DFT results

Compound; Space group; System; Theory; Remark; Result; experiment
GaIrRuTi; F-43m; m/n superlattice, m = 1, n = 1; SevenNet-l3i5 (machine-learned potential); -; bulk modulus 234 GPa; -
CsLaCdS3; Cmcm; -; SOGGA; -; volume 29.6 Å³/atom; -
F2SSc2Se; P2_1/m; m/n superlattice, m = 2, n = 2; PBEsol; -; volume 14.1 Å³/atom; -
AlMgY4Zn2; P4/mmm; m/n superlattice, m = 2, n = 2; PET-OMAD-S (machine-learned potential); -; energy of formation -0.32 eV/atom; -
Ir5Mn; Cmmm; -; MACE-MPA-0 (machine-learned potential); -; energy of formation -0.11 eV/atom; -
CaNRhSi; P4/nmm; -; HLE17; -; computed band gap 0.00 eV; -
Rh2AlIn; Fm-3m; 1 + 1 superlattice; r2SCAN; -; volume 15.0 Å³/atom; -
tantalum arsenide; Pnma; -; HSE06; -; computed band gap 0.00 eV; -
RhSr2; Fm-3m; -; r2SCAN; -; "lattice constant a 7.295 Å; density 4.758 g/cm³; mean distance to the nearest neighbour 3.159 Å; mean distance from Rh to its 8 nearest neighbours 3.159 Å"; -
SSe2TeZn4; I-4; m/n superlattice, m = 1, n = 1; r2SCAN; -; volume 23.2 Å³/atom; -
Ti3GeN; Cmcm; -; r2SCAN+SOC; -; computed band gap 0.00 eV; -
WB2; R-3m; -; SevenNet-l3i5 (machine-learned potential); -; energy of formation -0.36 eV/atom; -
Cs2Cu2SSe; Amm2; -; HSE06; -; energy of formation -0.89 eV/atom; -
CoFeGeSiY; P-4m2; m/n superlattice, m = 1, n = 1; HSE06; -; computed band gap 0.00 eV; -
CCuNSe; R3m; -; HSE06; -; computed band gap 3.08 eV; -
LaYAu2O4; P-3m1; 1 + 1 superlattice; PBEsol; doubtful; hole mass (harmonic mean over directions) 1.261 m_e; -
MnTa2V; P4/mmm; -; LDA; -; computed band gap 0.00 eV; -
CaLaSeTe; P4/mmm; m/n superlattice, m = 1, n = 1; PET-OMAD-S (machine-learned potential); -; "elastic constant C44 11.78 GPa; highest zone-centre vibration of the computed cell 213.6 cm⁻¹; Poisson's ratio (Hill average) 0.307; longitudinal speed of sound in a polycrystal 4.098 km/s; transverse speed of sound in a polycrystal 2.161 km/s; elastic Debye temperature 232.8 K"; -
BaCaCuGe3Zn4; Pmm2; m/n superlattice, m = 1, n = 1; HSE06; -; energy of formation -0.33 eV/atom; -
SrAsH; R3m; -; SCAN+rVV10; -; volume 22.1 Å³/atom; -
AgCaSr; Cmcm; -; optPBE-vdW; -; computed band gap 0.00 eV; -
In2Se2TeS; Cm; 1 + 1 superlattice; r2SCAN; -; "mean distance from S to its 4 nearest neighbours 2.831 Å; mean distance from Te to its 4 nearest neighbours 2.954 Å"; -
NbS4Ta; P-3m1; m/n superlattice, m = 2, n = 2; rVV10; -; volume 20.0 Å³/atom; -
AgAuBr4Cu; I-4; -; MACE-MPA-0 (machine-learned potential); doubtful: it relaxed to a cell whose proportions differ from the given one's by over 8%; volume 31.6 Å³/atom; -
ClHfI2; Ama2; -; optPBE-vdW; doubtful: it includes the strain energy of another functional's geometry; energy of formation -1.43 eV/atom; -
Ge3Si3Y2; C2/m; m/n superlattice, m = 2, n = 2; PET-OMAD-S (machine-learned potential); -; volume 19.2 Å³/atom; -
AsHfPRh2; P-3m1; m/n superlattice, m = 2, n = 2; PET-OMat-S (machine-learned potential); -; "elastic constant C44 70.87 GPa; Poisson's ratio (Hill average) 0.351; longitudinal speed of sound in a polycrystal 4.846 km/s; transverse speed of sound in a polycrystal 2.321 km/s; elastic Debye temperature 304.3 K"; -
Cs3RbSn4Sb4; Cm; -; r2SCAN-L; -; mean electron mass 0.16 m_e; -
CZn2; Fm-3m; -; HSE06; -; computed band gap 0.76 eV; -
rhombohedral perovskite CuLaO3; -; -; r2SCAN; -; density of states within about 0.4 eV of the Fermi level 0.245 states/eV per atom; -
δ′-dititanium nitride; -; -; GFN1-xTB (tight binding); -; volume 12.2 Å³/atom; volume = 12.58 Å³/atom (diffraction)
Ir2Mg2TiVZn2; Pmn2_1; m/n superlattice, m = 2, n = 2; r2SCAN; -; energy of formation -0.42 eV/atom; -